DFT results

| compound | symmetry | system | method | remark | result | experiment |
|---|---|---|---|---|---|---|
| ordered AlP₀.₅As₀.₅ | P3m1 | +2.4% shear strain between [0001] and [1-100] | DFT-PBE | - | harmonic average of the effective mass of holes over crystal directions 0.354 m₀ | - |
| matlockite-type lanthanum oxide iodide | - | - | PET-OMat-S+D3(BJ) (machine-learned potential) | doubtful: it relaxed to a cell whose proportions differ from the given one's by over 8% | G_Hill 21.06 GPa; Hill Young's modulus EH 51.33 GPa; single-crystal elastic constant C11 103.9 GPa; single-crystal elastic constant C12 26.20 GPa; single-crystal elastic constant C13 15.77 GPa; single-crystal elastic constant C33 23.27 GPa | - |
| Ta5W3C8 | R-3m | - | DFT-PBEsol | - | mean atomic volume 10.7 Å³/atom | - |
| HFeO₂ | Pmn2₁ | +0.8% biaxial strain in the (001) plane | DFT-PBEsol | - | maximum distance from H to its first-shell neighbors 1.076 Å; strain component in the direction normal to (001) -0.517 % | - |
| ordered PbS₀.₅Se₀.₅ | R3̄m | +1.5% biaxial strain in the (0001) plane | DFT-PBE | - | calculated direct band gap 0.588 eV | unstrained PbS0.5Se0.5 (alloy, Fm-3m): band gap 0.33 eV (300 K) |
| hafnium molybdenum nitride HfMoN₂ | P6̄m2 | - | RPBE | - | near-Fermi-level density of states (DOS, window half-width ≈ 0.2 eV) 0.644 states/eV per atom | - |
| RuRh intermetallic | C2 | at 12 GPa | AM05 | - | near-Fermi-level density of states (DOS, window half-width ≈ 0.2 eV) 0.860 states/eV per atom | - |
| platinum zinc oxide Pt₃ZnO₆ | Cmmm | +0.5% uniaxial strain along [100] | DFT-r2SCAN | doubtful | harmonic average of the effective mass of holes over crystal directions 0.850 m₀ | - |
| PbSrHf2O6 | Amm2 | on the lattice of BaSrHf2O6 | DFT-PBE | - | avg. NN distance rNN 2.151 Å; ⟨dNN⟩ (Pb site, 12-fold coordination) 2.998 Å | - |
| BaSrHfTiO₆ | Cm | -1% uniaxial strain along [001] | GLLB-SC | - | calculated E_gap 4.76 eV | - |
| Ag₄InBi intermetallic | P6̄m2 | - | MACE-MPA-0 (machine-learned potential) | without LO-TO splitting | ω_max(Γ) 120 cm⁻¹ | - |
| nickel gold aluminum antimonide Ni₂AuAlSb₂ | R3m | -3.6% biaxial strain in the (0001) plane, other dimensions held | DFT-PBEsol | - | avg. NN distance rNN 2.480 Å; shortest Sb–X distance (X in the first shell) 2.433 Å; maximum distance from Sb to its first-shell neighbors 2.943 Å | - |